NaSbO2(OH)2 (C2/m); HSE06; calculated bandgap: 4.6 eV
AlLiC (#166); TASK; calculated bandgap: 1.6 eV
Zr7Li8N12 (#12); HSE06; calculated bandgap: 2.0 eV
KNaH4N6O18 (#1); HSE06; calculated bandgap: 5.1 eV
defect chalcopyrite Al2HgS4; an optimally tuned hybrid with spin-orbit coupling; calculated bandgap: 3.9 eV
Al2Ga4AuAg2Li3O12 (#63); r2SCAN; calculated bandgap: 2.1 eV
PdCoO2 delafossite; r2SCAN+U; calculated bandgap: 0.0 eV; vs measured: band gap 0 eV (delafossite, metallic, no gap)
In2Hg5Te8 (#119); HSE06; calculated bandgap: 0.8 eV; vs measured: In2Hg5Te8 (F-43m): band gap 0.7 eV (298 K)
YLu3O6 (#206); HSE06; calculated bandgap: 5.5 eV
Cd26AgSe26At (#8); HSEsol; calculated bandgap: 1.2 eV
ReAlZnO3N (#115); DD-r2SCANH with spin-orbit coupling; calculated bandgap: 3.3 eV
ordered Ge0.6875Si0.3125O2 (#65); evGW0; calculated bandgap: 5.9 eV